Computed values

ordered In₀.₂₅Ga₀.₇₅As in P-4m2 by r²SCAN -> lattice parameter a 4.078 angstrom, c-axis length 11.60 angstrom, calculated density 5.369 g cm⁻³, mean nearest-neighbour distance 2.484 angstrom
ZrNiGe in P-62m by r²SCAN -> enthalpy of formation -0.76 eV/atom
YMnFeAl₂C in Pmmm by GGA-PBEsol -> calculated density 5.426 g cm⁻³, mean nearest-neighbour distance 2.221 angstrom, mean separation ⟨d⟩ between manganese and its 2 closest neighbors 1.923 angstrom, mean separation ⟨d⟩ between iron and its 2 closest neighbors 1.932 angstrom
In₅AlAs₆ in R3 by PBE0 -> calculated energy gap 1.36 eV
LuTaO₄ in Cmc2₁ by HLE16 -> average high-frequency dielectric constant 4.392, directionally averaged long-wavelength refractive index 2.096 [experiment: LuTaO4 (M'-type fergusonite, P2/a, P2/c): electronic permittivity 4.18 (ceramic, 300 K, infrared reflectivity fit)]
Zn₅Cu₄ in I4/mmm, at a pressure of 16 GPa by HSEsol -> atomic volume 11.4 Å^3/atom
K₂SnCl₂I₄ in C2/m by PBE0 (remark: without LO-TO splitting) -> ω_max(Γ) 274 cm^-1
Y₂PdRh in P4/mmm by GGA-PBEsol (remark: without LO-TO splitting) -> ω_max(Γ) 202 cm^-1